Sr3Ti2ZrO9 (P4/mmm); GGA-PBE; lattice constant a 4.036 Å; lattice constant c 12.01 Å; density 5.041 g/cm³; mean distance to the nearest neighbour 2.142 Å; shortest distance from Ti to its first shell of neighbours 1.927 Å; longest distance from Ti to its first shell of neighbours 2.018 Å
ordered Sn₀.₅Si₀.₅O₂ (I4̄), under biaxial strain of +1% in the (110) plane; GGA-PBEsol; lattice constant a 5.267 Å; lattice constant c 7.827 Å; density 3.225 g/cm³; mean distance to the nearest neighbour 1.686 Å; shortest distance from O to its first shell of neighbours 1.635 Å; longest distance from O to its first shell of neighbours 1.636 Å
W₃MoS₇Se (P3m1), under biaxial strain of +2% in the (0001) plane; PBE+D3(BJ); lattice constant a 3.231 Å; lattice constant c 24.25 Å; density 7.200 g/cm³; mean distance to the nearest neighbour 2.430 Å; shortest distance from W to its first shell of neighbours 2.416 Å; longest distance from W to its first shell of neighbours 2.532 Å
BaSrCaMgSi₂O₈ (P3m1), +1.5% strain applied along the [0001] axis; GGA-PBE; lattice constant a 5.513 Å; lattice constant c 7.083 Å; density 4.218 g/cm³; mean distance to the nearest neighbour 1.861 Å; shortest distance from Si to its first shell of neighbours 1.617 Å; longest distance from Si to its first shell of neighbours 1.658 Å
α-Ga₂O₃, 1.5 GPa; GGA-PBEsol; lattice constant a 4.988 Å; lattice constant c 13.40 Å; density 6.468 g/cm³; mean distance to the nearest neighbour 1.925 Å; shortest distance from O to its first shell of neighbours 1.925 Å; longest distance from O to its first shell of neighbours 2.072 Å [experimental value: Ga2O3 (corundum, R-3c) at ambient pressure: a = 4.982, c = 13.439 Å; Ga2O3 (α (corundum), R-3c) at ambient pressure: density = 6.4762 g/cm³ (297 K, X-ray density)]
B11 TiCu, under biaxial strain of -0.75% in the (110) plane; GGA-PBEsol; lattice constant a 3.074 Å; lattice constant c 5.799 Å; density 6.754 g/cm³; mean distance to the nearest neighbour 2.547 Å; shortest distance from Ti to its first shell of neighbours 2.585 Å; longest distance from Ti to its first shell of neighbours 3.102 Å [experimental value: unstrained TiCu (amorphous): density = 6.25 g/cm³; unstrained TiCu (γ, B11, P4/nmm): a = 3.12, c = 5.9 Å]
HfSnS2Se2, sheet, +0.5% uniaxial strain along a shortest lattice vector; GGA-PBE; lattice constant a 3.739 Å; lattice constant b 6.596 Å; mean distance to the nearest neighbour 2.592 Å; height between the outermost atoms 3.084 Å; shortest distance from Sn to its first shell of neighbours 2.625 Å; longest distance from Sn to its first shell of neighbours 2.801 Å
AgInAsCl (P3m1), under biaxial strain of -2% in the (0001) plane; r²SCAN; lattice constant a 4.201 Å; lattice constant c 7.185 Å; density 5.037 g/cm³; mean distance to the nearest neighbour 2.544 Å; shortest distance from Ag to its first shell of neighbours 2.505 Å; longest distance from Ag to its first shell of neighbours 2.732 Å
beta-MoGe₂ (I4/mmm); GGA-PBEsol; lattice constant a 3.299 Å; lattice constant c 8.192 Å; density 8.987 g/cm³; mean distance to the nearest neighbour 2.666 Å; shortest distance from Mo to its first shell of neighbours 2.684 Å; longest distance from Mo to its first shell of neighbours 2.768 Å [experimental value: a = 3.313, c = 8.195 Å (β, X-ray diffraction), density = 8.91 g/cm³ (β, MoSi2 type, X-ray)]
MgZn2O3 (P3m1); LDA; lattice constant a 3.194 Å; lattice constant c 7.773 Å; density 4.909 g/cm³; mean distance to the nearest neighbour 1.948 Å
InGaNSb (P3m1), 1.5 GPa; GGA-PBEsol; lattice constant a 3.850 Å; lattice constant c 6.548 Å; density 6.329 g/cm³; mean distance to the nearest neighbour 2.174 Å; mean distance from the N site to its 4 nearest neighbours 2.194 Å
hexagonal close-packed Li; GGA-PBE; lattice constant a 3.029 Å; lattice constant c 5.072 Å; density 0.572 g/cm³; mean distance to the nearest neighbour 3.029 Å; shortest distance from Li to its first shell of neighbours 3.029 Å; longest distance from Li to its first shell of neighbours 3.080 Å [experimental value: a = 3.111 Å (β (A3, hcp), below 78 K), density = 0.544 g/cm³ (hcp, 78 K, X-ray diffraction)]
GeSi7 (P-43m), +1% uniaxial strain along [111]; GGA-PBE; lattice constant a 5.511 Å; density 2.671 g/cm³; mean distance to the nearest neighbour 2.379 Å; shortest distance from Ge to its first shell of neighbours 2.412 Å; longest distance from Ge to its first shell of neighbours 2.423 Å; mean transverse strain -0.161 %
In₆P₅As (Pm), under biaxial strain of +2% in the (001) plane; GGA-PBEsol; lattice constant a 7.384 Å; lattice constant b 4.267 Å; lattice constant c 10.12 Å; density 4.786 g/cm³; mean distance to the nearest neighbour 2.561 Å; shortest distance from In to its first shell of neighbours 2.547 Å
AlSc2N3 (P-3m1); GGA-PBE; lattice constant a 3.105 Å; lattice constant c 7.554 Å; density 4.184 g/cm³; mean distance to the nearest neighbour 2.174 Å
BaPb₃V₄O₁₂ (R3̄); PBE+U; lattice constant a 11.22 Å; lattice constant c 6.836 Å
NbWMo₂Se₈ (Imm2), under biaxial strain of -0.75% in the (010) plane; PBE+D3(BJ); lattice constant a 3.293 Å; lattice constant b 25.31 Å; lattice constant c 5.702 Å; density 7.691 g/cm³; mean distance to the nearest neighbour 2.534 Å; shortest distance from Se to its first shell of neighbours 2.528 Å
Pb₃HfZrTiO₉ (P3m1); GGA-PBEsol; lattice constant a 5.741 Å; lattice constant c 7.132 Å; density 8.836 g/cm³; mean distance to the nearest neighbour 2.076 Å
In₄AlP₂As₃ (I4̄m2); GGA-PBEsol; lattice constant a 4.183 Å; lattice constant c 29.60 Å; density 4.956 g/cm³; mean distance to the nearest neighbour 2.537 Å
WMo₂ (Fmmm), under biaxial strain of -0.75% in the (001) plane; GGA-PBE; lattice constant a 3.146 Å; lattice constant b 4.448 Å; lattice constant c 13.55 Å; density 13.16 g/cm³; mean distance to the nearest neighbour 2.724 Å; shortest distance from W to its first shell of neighbours 2.724 Å
B₂TaNbO₈ (I4̄m2); LDA; lattice constant a 6.175 Å; lattice constant c 5.457 Å; density 6.759 g/cm³; mean distance to the nearest neighbour 1.555 Å
Y2NiAlO6 (R-3), -1% biaxial strain in the (0001) plane; GGA-PBEsol; lattice constant a 5.270 Å; lattice constant c 12.56 Å; density 5.928 g/cm³; mean distance to the nearest neighbour 1.945 Å; shortest distance from Y to its first shell of neighbours 2.210 Å; longest distance from Y to its first shell of neighbours 2.210 Å
PdNiSi₂ (P2₁), under biaxial strain of -1% in the (010) plane; GGA-PBE; lattice constant a 4.486 Å; lattice constant b 5.002 Å; lattice constant c 4.654 Å; density 7.042 g/cm³; mean distance to the nearest neighbour 2.416 Å; shortest distance from Pd to its first shell of neighbours 2.435 Å
Sc₂Ge₂Se₂S₃ (P3m1), under biaxial strain of -1% in the (0001) plane; rVV10; lattice constant a 3.836 Å; lattice constant c 15.73 Å; density 4.053 g/cm³; mean distance to the nearest neighbour 2.669 Å; shortest distance from Ge to its first shell of neighbours 2.730 Å; longest distance from Ge to its first shell of neighbours 2.825 Å
SrCoF₄ (I4/mcm); PBE+U; lattice constant a 5.708 Å; lattice constant c 10.97 Å
K₂PdCl₄ (P4/mmm), under biaxial strain of +1.5% in the (001) plane; r²SCAN; lattice constant a 7.168 Å; lattice constant c 4.042 Å; density 2.610 g/cm³; mean distance to the nearest neighbour 2.586 Å; shortest distance from Pd to its first shell of neighbours 2.320 Å; longest distance from Pd to its first shell of neighbours 2.320 Å [experimental value: unstrained K2PdCl4 (P4/mmm): density = 2.67 g/cm³ (298 K); unstrained K2PdCl4 (tetragonal, P4/mmm): a = 7.04, c = 4.1 Å]
Na₂MgNiF₇ (Imma); PBE+U; lattice constant a 7.212 Å; lattice constant b 10.25 Å; lattice constant c 7.511 Å
antiperovskite MgCNi₃; GGA-PBEsol; lattice constant a 3.774 Å; density 6.563 g/cm³; mean distance to the nearest neighbour 2.043 Å; shortest distance from Ni to its first shell of neighbours 1.887 Å; longest distance from Ni to its first shell of neighbours 1.887 Å [experimental value: a = 3.806 Å (cubic antiperovskite, powder)]
Sr2TiSnO6 (P4/mmm), at 3 GPa; GGA-PBEsol; lattice constant a 5.591 Å; lattice constant c 3.971 Å; density 5.857 g/cm³; mean distance to the nearest neighbour 2.118 Å; shortest distance from Sn to its first shell of neighbours 1.985 Å; longest distance from Sn to its first shell of neighbours 2.027 Å
MoS₂, freestanding sheet; GGA-PBEsol; lattice constant a 3.140 Å; mean distance to the nearest neighbour 2.391 Å; height between the outermost atoms 3.117 Å
DyLaRu6C4 (P6/mmm); GGA-PBE; lattice constant a 5.528 Å; lattice constant c 5.816 Å; density 10.31 g/cm³; mean distance to the nearest neighbour 2.275 Å; shortest distance from C to its first shell of neighbours 2.141 Å; longest distance from C to its first shell of neighbours 2.176 Å
eta2-AlCu, under biaxial strain of -2.4% in the (100) plane; GGA-PBE; lattice constant a 12.13 Å; lattice constant b 4.003 Å; lattice constant c 6.760 Å; density 5.498 g/cm³; mean distance to the nearest neighbour 2.453 Å; shortest distance from Al to its first shell of neighbours 2.420 Å [experimental value: unstrained AlCu (η, C2/m): density = 5.31 g/cm³]